DFT results

Crystal & Symmetry & System & Method & Atomic volume [Å^3/atom] & experimental value \\
\hline
LaYPt$_{4}$Ga$_{4}$ & P4mm, #99 & at 4 GPa & r2SCAN & 18 & - \\
Ba$_{2}$TiRuO$_{6}$ & P4/mmm, #123 & - & PBE & 13 & - \\
SiO2 & Pccn & - & rigid-ion Morse (force field) & 14 & SiO2 (P3121): volume 12.58 Å³/atom (diffraction) \\
WMoGeSi$_{3}$ & Cm, #8 & +2% biaxial strain in the (001) plane & PBE & 15 & - \\
Li2TaNbO6 & R3 & -0.75% biaxial strain in the (0001) plane & SevenNet-l3i5 (machine-learned potential) & 12 & - \\
BiAsSeTe$_{2}$ & R3m, #160 & - & PET-OMat-S+D3(BJ) (machine-learned potential) & 29 & - \\
Ge2ZrTiO6 & Fm-3m & - & r2SCAN & 13 & - \\
Th$_{2}$N$_{2}$BrCl & P2$_{1}$/m, #11 & +1.5% biaxial strain in the (001) plane & MACE-MPA-0 (machine-learned potential) & 21 & - \\
ZrSiC$_{2}$ & P6$_{3}$mc, #186 & - & PBEsol & 13 & - \\
Hg$_{2}$Zn$_{4}$Se$_{3}$Te$_{3}$ & P3m1, #156 & - & Stillinger-Weber (force field) & 27 & - \\
HgGa$_{2}$Te$_{4}$ & I$\bar{4}$, #82 & - & WC & 31 & - \\
TiSiO$_{4}$ & C2, #5 & -1% biaxial strain in the (010) plane & PBEsol & 15 & - \\
cubic In$_{2}$Ge$_{2}$O$_{7}$ & - & at 1.5 GPa & revPBE+D3(BJ) & 11 & In2Ge2O7 (C2/m) at ambient pressure: volume 12.73 Å³/atom (300 K, diffraction) \\
Ba$_{2}$ZrNbO$_{6}$ & P4/mmm, #123 & +1% uniaxial strain along [100] & PBE & 15 & - \\
MgZnGe2O6 & R3 & -2.4% uniaxial strain along [11-20] & SevenNet-l3i5 (machine-learned potential) & 10 & - \\
AlAg & R-3m & - & PET-OMat-S (machine-learned potential) & 17 & - \\